Task: estimate the r²SCAN result for Nb3O5 in No. 9.
Answer: formation energy -2.5 eV per atom

Q: What does r²SCAN give for ordered Sr0.5Ca0.5CO3 in No. 26?
A: The formation energy is -2.4 eV per atom.

Q: What does r²SCAN give for Sr2TmTaO6 in No. 14?
A: The formation energy is -3.5 eV per atom.

Task: estimate the r²SCAN+U result for Fr2Ti2O5 in C2/m.
Answer: formation energy -2.8 eV per atom

Q: What does r²SCAN+rVV10 give for SrCeAuTeSe2 in No. 12?
A: The formation energy is -1.6 eV per atom.

Q: What does r²SCAN+U give for AgNiAlF6 in P-31c?
A: The formation energy is -2.7 eV per atom.

Task: estimate the r²SCAN result for CsCl-type PdCu.
Answer: formation energy -0.1 eV per atom
In experiments on it, the formation enthalpy is -25.3 kJ/mol.

Q: What does r²SCAN give for Lu3Y13O24 in No. 5?
A: The formation energy is -3.9 eV per atom.

Q: What does r²SCAN give for TbRe2SiC in Cmcm?
A: The formation energy is -0.6 eV per atom.

Q: What does r²SCAN give for CaRh2P2 in No. 139?
A: The formation energy is -1.1 eV per atom.

Task: estimate the r²SCAN+rVV10 result for Pb2CdO2Cl2 in No. 12.
Answer: formation energy -1.4 eV per atom

Q: What does r²SCAN give for Sr3MgGeN4 in No. 52?
A: The formation energy is -0.8 eV per atom.

Q: What does r²SCAN give for Li6TeO6 in No. 148?
A: The formation energy is -2.0 eV per atom.

Q: What does r²SCAN give for CuInF6 in No. 148?
A: The formation energy is -2.2 eV per atom.

Q: What does r²SCAN+rVV10 give for K2ZnTe2 in No. 72?
A: The formation energy is -1.0 eV per atom.

Q: What does r²SCAN+U give for CaNiF6 in R-3?
A: The formation energy is -2.6 eV per atom.